Computed values

According to PBE+D4, beta-MgCl2 (P-3m1) (remark: without LO-TO splitting) has a top optical phonon of 348 cm⁻¹. At the PET-OMat-S+D3(BJ) (machine-learned potential) level, Al4SeS3 (P3m1, no. 156) (remark: without LO-TO splitting) shows a top optical phonon of 483 cm⁻¹. According to GGA-PBE, InGaAlN3 (P3m1, no. 156) ((11-20) biaxial strain, ε = +0.75%) (remark: without LO-TO splitting) has a top optical phonon of 614 cm⁻¹. At the SevenNet-l3i5 (machine-learned potential) level, LaZn3Si2 (P6/mmm) (remark: without LO-TO splitting) shows a top optical phonon of 315 cm⁻¹. According to Stillinger-Weber (force field), Hg2STe (P3m1, no. 156) (remark: without LO-TO splitting) has a top optical phonon of 329 cm⁻¹. At the GFN1-xTB (tight binding) level, Mo3ZrS8 (P-6m2) (remark: doubtful: it relaxed to a cell whose proportions differ from the given one's by over 8%; without LO-TO splitting) shows a top optical phonon of 390 cm⁻¹. At the PET-MAD-S 1.6 (machine-learned potential) level, In2WO6 (P42/mnm) (+2% biaxial strain in the (001) plane, other dimensions held) (remark: without LO-TO splitting) shows a top optical phonon of 813 cm⁻¹. According to GGA-PBEsol, CrW3C2N2 (Fmm2) (remark: without LO-TO splitting) has a top optical phonon of 732 cm⁻¹. According to PET-OMat-S (machine-learned potential), an ultrathin sheet of NiClI (remark: without LO-TO splitting) has a top optical phonon of 225 cm⁻¹. According to GFN1-xTB (tight binding), Ge5Si (Imm2, no. 44) (ε_[100] = -1%, uniaxial) (remark: without LO-TO splitting) has a top optical phonon of 318 cm⁻¹. According to EAM (force field), FeCoNi2 (R-3m, no. 166) (remark: without LO-TO splitting) has a top optical phonon of 308 cm⁻¹. At the GGA-PBE level, cesium oxide (Cs2O) (R-3m, no. 166) (ε_[1-100] = -3%, uniaxial) (remark: without LO-TO splitting) shows a top optical phonon of 281 cm⁻¹. According to revPBE, cubic CsO4Cl ((111) biaxial strain, ε = +1.2%) (remark: without LO-TO splitting) has a top optical phonon of 999 cm⁻¹. According to vdW-DF-C09, B2NP (P-6m2, no. 187) (remark: without LO-TO splitting) has a top optical phonon of 1356 cm⁻¹. At the MACE-MPA-0 (machine-learned potential) level, tungsten diboride (WB2) (P6/mmm, no. 191) (constrained to the MgB2 lattice) (remark: without LO-TO splitting) shows a top optical phonon of 795 cm⁻¹. At the GFN1-xTB (tight binding) level, SiGe (P3m1, no. 156) (remark: without LO-TO splitting) shows a top optical phonon of 386 cm⁻¹. In experiments on Si0.5Ge0.5 (diamond-type random alloy, Fd-3m), the highest zone-centre phonon is 490 cm⁻¹ (film, 300 K, Raman scattering). At the PBE+D3(BJ) level, B4N3P (Pmm2, no. 25) (remark: without LO-TO splitting) shows a top optical phonon of 1531 cm⁻¹. According to MACE-MPA-0 (machine-learned potential), silver aluminum telluride (AgAlTe2) (R3m, no. 160) (remark: without LO-TO splitting) has a top optical phonon of 306 cm⁻¹. According to SevenNet-l3i5 (machine-learned potential), NiO (P42/mmc) (-2% uniaxial strain along [100]) (remark: without LO-TO splitting) has a top optical phonon of 498 cm⁻¹. As measured, unstrained NiO (R-3m) has a highest zone-centre phonon of 398.6 cm⁻¹ (295 K, infrared reflectivity). According to rev-vdW-DF2, boron nitride (BN) (P-6m2, no. 187) (remark: without LO-TO splitting) has a top optical phonon of 1345 cm⁻¹. When BN (hexagonal, AA' stacking, P63/mmc) is measured, the highest zone-centre phonon is 1366 cm⁻¹ (Raman spectroscopy). At the GGA-PBEsol level, t-hafnium oxide (+4.5% equibiaxial strain in (001), other strain components zero) (remark: without LO-TO splitting) shows a top optical phonon of 615 cm⁻¹. Measurements on unstrained HfO2 (monoclinic, P21/c) find a highest zone-centre phonon of 774 cm⁻¹ (highest Raman-active mode, Raman spectroscopy). According to GGA-PBE, Ga3Al2As5 (I-4m2, no. 119) (remark: without LO-TO splitting) has a top optical phonon of 373 cm⁻¹. At the rigid-ion Morse (force field) level, Zr3Ti2O10 (I4/mmm, no. 139) (remark: without LO-TO splitting) shows a top optical phonon of 895 cm⁻¹. At the SevenNet-0 (machine-learned potential) level, NbVZn6 (P4/mmm, no. 123) (remark: without LO-TO splitting) shows a top optical phonon of 232 cm⁻¹.